Computed values

Q: What does r²SCAN give for ordered Mg0.5Cd0.5Se [P1, #1]?
A: The average high-frequency dielectric constant is 5.498 and the mean long-wavelength refractive index is 2.345.

Q: What does GGA-PBEsol give for Be2SnZn2Te5 [Imm2] (remark: doubtful)?
A: The average high-frequency dielectric constant is 11.25 and the mean long-wavelength refractive index is 3.354.

Task: estimate the AK13 result for rubidium calcium magnesium fluoride (Rb2CaMgF6) [Fm-3m, #225].
Answer: average high-frequency dielectric constant 1.970, mean long-wavelength refractive index 1.403 and Δn (ne − no) 0.000

Q: What does GGA-PBEsol give for KSePTe [Cc, #9] (remark: doubtful)?
A: The average high-frequency dielectric constant is 6.126 and the mean long-wavelength refractive index is 2.475.

Task: estimate the r2SCAN+D3(BJ) result for barium triselenide [Aea2, #41] (remark: doubtful).
Answer: average high-frequency dielectric constant 5.785 and mean long-wavelength refractive index 2.405

Experiment gives AgZn3InS5 (phase not stated) at ambient pressure a refractive index of 2.43 (at 639 nm, along c, 298 K).
Q: What does GGA-PBEsol give for silver zinc indium sulfide (AgZn3InS5) [P1, #1] (pressurized to 3 GPa) (remark: doubtful)?
A: The average high-frequency dielectric constant is 6.713 and the mean long-wavelength refractive index is 2.591.

Task: estimate the r2SCAN+D4 result for Sr5MgS6 [C2/m].
Answer: average high-frequency dielectric constant 4.428 and mean long-wavelength refractive index 2.104

Q: What does r2SCAN+D3(BJ) give for Ra2NaO6Br [Fm-3m, #225] (at the lattice parameters of NaRa2O6I) (remark: doubtful)?
A: The average high-frequency dielectric constant is 3.642 and the mean long-wavelength refractive index is 1.908.

When Si3N4 (P63/m) is measured, the electronic permittivity is 4 and the refractive index is 2.05 (β, at 589 nm, least principal value, depends strongly on additives or impurities).
Q: What does r²SCAN give for β-trisilicon tetranitride?
A: The average high-frequency dielectric constant is 4.005, the mean long-wavelength refractive index is 2.001 and the Δn (ne − no) is 0.021.

In experiments on CdF2 (Fm-3m), the electronic permittivity is 2.4 and the refractive index is 1.56 (at 589 nm, 298 K).
Q: What does GGA-PBEsol give for cotunnite-type cadmium difluoride?
A: The average high-frequency dielectric constant is 3.159 and the mean long-wavelength refractive index is 1.777.

Q: What does BLYP give for PoAlGaO4 [I-4m2, #119] (remark: doubtful)?
A: The average high-frequency dielectric constant is 3.662 and the mean long-wavelength refractive index is 1.914.

Task: estimate the GGA-PBEsol result for sodium aluminum phosphide (Na3AlP2) [Ibam, #72].
Answer: average high-frequency dielectric constant 6.647 and mean long-wavelength refractive index 2.578